Calculated properties

With revTPSS, we obtain for Mg2Pd5Pt4 in P-1 a magnetization M of 0.00 μB per atom.
With r²SCAN+rVV10, we obtain for Sr2OSe in P4/nmm a magnetization M of 0.00 μB per atom.
With r²SCAN, we obtain for Tc2Co3Ga in Cmmm a magnetization M of 1.23 μB per atom.
Calculations on Hf4C2O in C2/m with r²SCAN yield a magnetization M of 0.00 μB per atom.
With r²SCAN+rVV10, we obtain for Cu4CdZnSn2S8 in P-42m a magnetization M of 0.00 μB per atom.
Calculations on TaTe5 in Cmcm with r²SCAN+D4 yield a magnetization M of 0.00 μB per atom.
With r²SCAN+rVV10, we obtain for TlBS2 in R-3m a magnetization M of 0.00 μB per atom.
With HSE06+D3, we obtain for Pb18TiGeO22 in I4 a magnetization M of 0.00 μB per atom.
Calculations on ι-Ce7O12 with r²SCAN (remark: the magnetic order is undecided) yield a magnetization M of 0.21 μB per atom.
Calculations on Mo2Si in I4/mcm with PBEsol yield a magnetization M of 0.00 μB per atom.
With r²SCAN, we obtain for Hf5N4 in P-3m1 a magnetization M of 0.00 μB per atom.
Calculations on Be32Se31Cl in P-43m with r²SCAN yield a magnetization M of 0.00 μB per atom.
Calculations on Ga4V2O9 in C2/m with r²SCAN+U yield a magnetization M of 0.00 μB per atom.
With r²SCAN+rVV10, we obtain for BaGaF5 in P212121 a magnetization M of 0.00 μB per atom.
Calculations on BiTiNbO6 in Pna21 with r²SCAN+rVV10 yield a magnetization M of 0.00 μB per atom.
With r²SCAN, we obtain for Zr2GeN in P63/mmc a magnetization M of 0.00 μB per atom.
With r²SCAN, we obtain for Y3Se2 in Pnma a magnetization M of 0.00 μB per atom.
With r²SCAN, we obtain for Ti4ZnGa3 in Fmmm a magnetization M of 0.00 μB per atom.
With r²SCAN, we obtain for NdRhGe in Pnma (remark: 4f moments left out) a magnetization M of 0.00 μB per atom.
Calculations on PrThN2 in P4/mmm with r²SCAN (remark: 4f moments left out) yield a magnetization M of 0.00 μB per atom.
Calculations on KInBr3 in P-3 with r²SCAN+rVV10 yield a magnetization M of 0.00 μB per atom.
Calculations on FeCo4Ni7 in P4/mmm with r²SCAN yield a magnetization M of 1.29 μB per atom.
In the lab, YCo12B6 (R-3m) shows a net moment of 0.278 μB/atom. Calculations on YCo12B6 in R-3m with r²SCAN yield a magnetization M of 0.51 μB per atom.
With r²SCAN, we obtain for Mg14ZrCd in P-6m2 a magnetization M of 0.00 μB per atom.
Calculations on Ag8Hg3AuGe4Te8S8 in P1 with r²SCAN+rVV10 yield a magnetization M of 0.00 μB per atom.
With r²SCAN+rVV10, we obtain for Hg3Cd8CrTe12 in P1 (remark: the magnetic order is undecided) a magnetization M of 0.17 μB per atom.
With r²SCAN+rVV10, we obtain for ZnSnAs2 (zinc tin arsenide) in P-4m2 a magnetization M of 0.00 μB per atom.
Calculations on Zr3In in Pm-3m with r²SCAN yield a magnetization M of 0.00 μB per atom.
Calculations on VTeS in R3m with r²SCAN+rVV10 (remark: the magnetic order is undecided) yield a magnetization M of 0.33 μB per atom.
With r²SCAN, we obtain for CoIr8 in I4/mmm a magnetization M of 0.00 μB per atom.
With r²SCAN+rVV10, we obtain for Sr2MgWO6 in P21/c a magnetization M of 0.00 μB per atom.
With LAK, we obtain for Cs2Te4O9 in I-42d a magnetization M of 0.00 μB per atom.